Simulation summary

Task: estimate the PET-OMat-S (machine-learned potential) result for ScAl2GaN4 (R-3m, #166).
Answer: cell volume per atom 9.5 Å^3/atom

Q: What does PBEsol give for hexagonal close-packed yttrium?
A: The elastic modulus C13 is 24.18 GPa, the elastic modulus C33 is 83.43 GPa, the elastic modulus C44 is 25.92 GPa, the isotropic Poisson ratio (VRH) is 0.239, the polycrystalline P-wave velocity is 4.061 km/s and the speed of sound (shear waves, polycrystal) is 2.378 km/s.
As measured, Y (P63/mmc) has a C13 of 21 GPa (hcp, single crystal, 350 K), a C33 of 76.9 GPa (hexagonal, single crystal, 298 K, adiabatic), a C44 of 24.3 GPa (single crystal), a Poisson's ratio of 0.265 (derived from other measured elastic data), a longitudinal speed of sound of 4.38 km/s and a transverse speed of sound of 2420 m/s (α).